Simulation summary

| Formula | Symmetry | Case | Method | Remark | Result | experimental value |
|---|---|---|---|---|---|---|
| tetragonal NbZn2Mg | P4/mmm | - | SevenNet-l3i5 (machine-learned potential) | without LO-TO splitting | highest phonon wavenumber at q = 0 (without LO–TO splitting) 295 cm^-1 | - |
| C15 TiCo2 | Fd-3m | - | MS1 | - | V/N 11.8 Å3/atom | volume = 12.55 Å³/atom (diffraction) |
| rhombohedral BAl3Sb4 | R3m | - | HISS | - | V/N 26.2 Å3/atom | - |
| MgSc2CAs | P4/mmm | on the lattice of MgSc2CSb | optB86b-vdW | - | N(E) within ~0.2 eV of EF 0.432 states/eV per atom | - |
| cubic Ni4Mg3In5 | P-43m | same cell size and shape as Pt4Mg3In5 | OFR2 | - | N(E) within ~0.4 eV of EF 0.581 states/eV per atom | - |
| monoclinic BiGaO3 | Cm | 9 GPa | r²SCAN+D3(BJ)-ATM | - | frequency of the lowest Γ-point optical mode (negative values denote imaginary frequencies) 53.37 cm^-1; average high-frequency dielectric constant 5.439; directionally averaged long-wavelength refractive index 2.332 | - |
| tetragonal SrZrO2Se | P4mm | - | r²SCAN | - | calculated density 4.917 g/cm³; nearest-neighbor distance averaged over all atoms 2.278 Å; a 4.014 Å; c-axis lattice parameter 6.074 Å; d_avg (Se site to first-shell neighbours) 2.574 Å | - |
| Zn2Ga | P-3m1 | - | LDA | doubtful: the k-mesh, or the interpolation on it, may be too coarse | N(E) within ~0.2 eV of EF 0.250 states/eV per atom | - |
| MoVB4 | P6/mmm | - | PET-MAD-S 1.6 (machine-learned potential) | - | frequency of the lowest Γ-point optical mode (negative values denote imaginary frequencies) 75.22 cm^-1 | - |
| rhombohedral CsN3 | R-3m | - | TPSS | doubtful | harmonic average of the effective mass of holes over crystal directions 2.742 mₑ | - |
| trigonal Hf3ZrAl2 | P-3m1 | same cell size and shape as Hf3NbAl2 | r²SCAN | - | nearest-neighbor distance averaged over all atoms 2.803 Å; average distance from the Zr site to its 14 nearest neighbors 3.086 Å | - |
| triclinic Sn3As2SeS5 | P1 | (010) in-plane biaxial strain of +1%, no out-of-plane cell relaxation | GGA-PBEsol | - | nearest-neighbor distance averaged over all atoms 2.461 Å; shortest As nearest-neighbour distance 2.277 Å; first-shell As bond distance (max.) 2.461 Å | - |
| rhombohedral YCd | R-3m | - | r²SCAN | - | V/N 26.1 Å3/atom | YCd (Pm-3m): volume = 25.72 Å³/atom (diffraction) |
| cubic TaMnCoAl | F-43m | 4.5 GPa | GGA-PBEsol | - | frequency of the lowest Γ-point optical mode (negative values denote imaginary frequencies) 212.6 cm^-1; mean phonon thermal conductivity κph at a temperature of 300 K 25.03 W/m-K; Tr(κL)/3 at 300 K with zero isotopic mass variance 25.03 W/m-K | - |
| tetragonal Mg2NbAu3 | P4/mmm | - | PET-OMat-S (machine-learned potential) | - | maximum zone-centre vibrational frequency of the computational cell 280.4 cm^-1 | - |
| monoclinic Au2Ga2SSe3 | C2 | - | optPBE-vdW | - | ΔEf -0.37 eV/atom | - |